With r²SCAN+rVV10, we obtain for C13H17BCl2N2 in Cc a shear modulus of 4.2 GPa, a Young's modulus of 11.1 GPa, a Poisson ratio of 0.33, a density of 1.39 g/cm³, a hydrostatic bulk modulus of 10.4 GPa and a universal anisotropy index of 0.67.
With r²SCAN+rVV10, we obtain for tetragonal BaScPt in P4/nmm, #129 a unscreened plasma energy of free electrons of 2.51 eV, a least unscreened plasma energy over polarisations of 1.69 eV, a lowest plasmon of 9.93 eV, a plasmonic quality −ε1/ε2 at 633 nm of 0.36, a sunlight absorbed by an opaque piece of 48 % and a daylight through a 10 nm film of 40 %.
With r²SCAN+rVV10, we obtain for La3SnO in C2/m an interband ε2 (3 eV) of 11 and an interband ε2 (5 eV) of 6.2.
With r2SCAN, we obtain for BaCa2Zn in I4/mmm a permittivity at 633 nm (ε1) of -9.7 and a permittivity at 633 nm (ε2) of 7.3.
With r²SCAN+rVV10, we obtain for monoclinic NaAsI4 in C2/c, #15 a volume of 37 Å³/atom.
Calculations on Pd5PbP in P4/mmm with r2SCAN yield a permittivity at 633 nm (ε1) of -5.6 and a permittivity at 633 nm (ε2) of 27.
Calculations on HfNbCAs in P-3m1 with r2SCAN yield a quadrupole coupling size (Nb) of 4.59 MHz, a highest NQR line (Nb) of 0.766 MHz, a field gradient Vzz (As) of -4.38 ×10²¹ V/m², a field gradient's asymmetry (As) of 0.00, a quadrupole coupling size (As) of 33.0 MHz and a highest NQR line (As) of 16.5 MHz.
Calculations on orthorhombic Ba3In2WO9 in Immm, #71 with r2SCAN yield an elastic constant (C11) of 247 GPa, an elastic constant (C12) of 90.1 GPa, an elastic constant (C13) of 90.6 GPa, an elastic constant (C22) of 243 GPa, an elastic constant (C23) of 89.0 GPa and an elastic constant (C33) of 245 GPa.
With GW (G₀W₀@r²SCAN), we obtain for Al2CS in I-42d a computed least direct gap of 2.97 eV, a quasiparticle weight at valence top of 0.78 and a quasiparticle weight at conduction bottom of 0.82.
Calculations on rhombohedral ordered KI0.375Br0.125Cl0.5 in R-3m, #166 with r²SCAN+rVV10 shifted to the HSE06 gap yield an onset of direct absorption at 1 per μm of 5.11 eV, a computed onset above band gap of 0.08 eV, an onset of direct absorption at 10 per μm of 6.41 eV, a direct absorption at 589 nm of 0.00 per μm and an efficiency of an ideal solar cell 0.5 μm thick by direct absorption of 0.0 %.
With r²SCAN+rVV10 shifted to the HSE06 gap, we obtain for rhombohedral Na2BiInBr6 in R3, #146 an onset of direct absorption at 1 per μm of 3.02 eV, a computed onset above band gap of 0.07 eV, an onset of direct absorption at 10 per μm of 3.15 eV, a direct absorption at 589 nm of 0.00 per μm and an efficiency of an ideal solar cell 0.5 μm thick by direct absorption of 4.2 %.
With r2SCAN, we obtain for orthorhombic Rb2Zn5P4 in Cmcm, #63 a formation energy of -0.4 eV/atom.
With r2SCAN, we obtain for orthorhombic TaSnSb in Fddd, #70 a volume of 22 Å³/atom.
With r2SCAN, we obtain for tetragonal YbRu2P2 in I4/mmm, #139 a states at the Fermi level of 0.45 per eV per atom.
With r2SCAN, we obtain for Tb(SeO3)F in P21/m a nearest neighbours (Se–O) of 1.67 Å and a nearest neighbours (Tb–F) of 2.20 Å.
Calculations on monoclinic Ca3Al2N4 in C2/m, #12 with r2SCAN yield a volume of 14 Å³/atom. Experimentally, Ca3Al2N4 (C2/c) has a volume of 13.42 Å³/atom (293 K, diffraction).
Calculations on NbNi2Te2Se in P21/m with HSE06 yield a computed band gap with spin-orbit coupling of 0.00 eV.
With r²SCAN+rVV10 shifted to the HSE06 gap, we obtain for γ-GaSe in R3m a computed onset above band gap of 0.25 eV, an onset of direct absorption at 10 per μm of 3.52 eV, a direct absorption at 589 nm of 1.0 per μm and an efficiency of an ideal solar cell 0.5 μm thick by direct absorption of 17.9 %.
With r2SCAN, we obtain for Ti2VMo5 in I4/mmm (remark: metallic, and in good metals electrons carry most of the heat) a bulk over shear modulus of 5.28, a longitudinal sound speed of 5.65 km/s, a transverse sound speed of 2.20 km/s, a mean sound speed of 2.49 km/s, a Debye temperature of 299 K and a minimum lattice thermal conductivity of 0.91 W/(m K).
Calculations on orthorhombic Y3RhPt2Al2Sn in Amm2, #38 with r2SCAN yield a field gradient Vzz (Sn) of -5.47 ×10²¹ V/m² and a field gradient's asymmetry (Sn) of 0.49.
With r²SCAN+SOC, we obtain for tetragonal SrHF in P4/nmm, #129 a valence spin splitting of 0.00 meV, a valence spin splitting coefficient α of 0.00 eV Å, a conduction spin splitting of 0.00 meV and a conduction spin splitting coefficient α of 0.00 eV Å.
With r2SCAN, we obtain for orthorhombic YZn2Al in Cmcm, #63 a states at the Fermi level of 0.48 per eV per atom.
Calculations on MgTeF6 in R-3 with HSE06 yield a computed band gap of 5.7 eV.
With r²SCAN+rVV10, we obtain for monoclinic Ba3Cd2As4 in C2/m, #12 a plasma frequency of 0.84 eV, a rms Fermi velocity of 2.94 ×10⁵ m/s, a resistivity times mean free path of 223 ×10⁻¹⁶ Ω m², a lowest plasma frequency of 0.23 eV, a highest plasma frequency of 1.12 eV and a resistivity times mean free path along best axis of 133 ×10⁻¹⁶ Ω m².